When BrClFH₃Pb (Pnma) (at 1 GPa) is calculated with r2SCAN+D3(BJ), the V/N is 18.5 Å³ per atom.
We ran HSE on zinc silicate-V ((001) biaxial strain, ε = +1.5%) and found that its a is 5.838 Å, its b-axis length is 11.70 Å, its unit cell dimension c is 8.281 Å, its volumetric mass density is 5.234 g cm⁻³, its ⟨dNN⟩ is 1.796 Å and its minimum distance from Si to its nearest neighbors is 1.639 Å. Experiment gives Zn2SiO4 (Imma) a = 5.74, b = 11.507, c = 8.396 Å (diffraction, on the paper's own axes). Experiment gives unstrained Zn2SiO4 (beta (modified spinel), Imma) a density of 5.34 g/cm³.
We ran OFR2 on FeAg3F7 (Cmmm) (remark: doubtful: it includes the strain energy of another functional's geometry) and found that its formation energy is -1.47 eV/atom.
We ran PET-OMat-S+D3(BJ) (machine-learned potential) on HfZr2PtSe8 (P1) and found that its formation energy is -1.05 eV/atom.
We ran GAM on GeS₂Sr (P4/mmm) and found that its formation energy is -0.91 eV/atom.
We ran SCAN+rVV10 on BaSrFe2O6 (P4/mmm) (spins parallel) and found that its maximum atom-resolved spin moment is 3.396 μ_B.
We ran GGA-PBEsol on Al₆CrTi (P4/mmm) and found that its electronic density of states near the Fermi level (within about 0.2 eV) is 0.502 states/eV per atom, its spin polarization ratio near the Fermi energy is 16.03 %, its maximum atom-resolved spin moment is 1.661 μ_B, its MAE (positive for easy axis) is -0.001 meV/atom, its Ku is -0.007 MJ/m³ and its orbital moment m_orb of the most strongly magnetic element is -0.010 μ_B.
When CdMgSe₆Zn₄ (P3m1) is calculated with PBE0-1/3, the calculated Eg is 3.25 eV.
We ran DFT-LDA on MnRuRhGe (F-43m) and found that its elastic stiffness constant C12 is 207.9 GPa, its elastic stiffness constant C44 is 125.0 GPa, its maximum atom-resolved spin moment is 3.143 μ_B, its MAE (positive for easy axis) is 0.000 meV/atom, its Ku is 0.000 MJ/m³ and its orbital moment m_orb of the most strongly magnetic element is 0.043 μ_B.
When Cl₄La₃NdTe₄ (Fmm2) is calculated with HSE, the calculated Eg is 1.06 eV.
When Ti2SSe3 (Pmm2) is calculated with rVV10, the a is 3.493 Å, the b-axis length is 12.54 Å, the unit cell dimension c is 6.048 Å, the volumetric mass density is 4.574 g cm⁻³ and the ⟨dNN⟩ is 2.556 Å.
We ran r²SCAN on alpha-zinc phosphide ([001] axis strained uniaxially by +1.2%) and found that its mean transverse strain ε_trans is -0.352 %.
When CoMn₂Si (F4̄3m) (with the lattice vectors of Mn₂CoZn) is calculated with DFT-LDA, the electronic density of states near the Fermi level (within about 0.2 eV) is 0.810 states/eV per atom, the ⟨vF⟩ is 1.399 10⁵ m/s, the spin polarization ratio near the Fermi energy is 90.87 % and the maximum atom-resolved spin moment is 2.358 μ_B.
We ran rev-vdW-DF2 on Ru₃Ti₅ (P4/mmm) ((100) biaxial strain, ε = +2.4%) and found that its calculated Eg is 0.00 eV.
When ordered In₀.₅Al₀.₅Cl₃ (C2) ([100] axis strained uniaxially by +1.5%) is calculated with PBEsol+D3(BJ), the V/N is 23.2 Å³ per atom.
When FeGeMn (Pmmn) is calculated with HSE, the calculated Eg is 0.00 eV.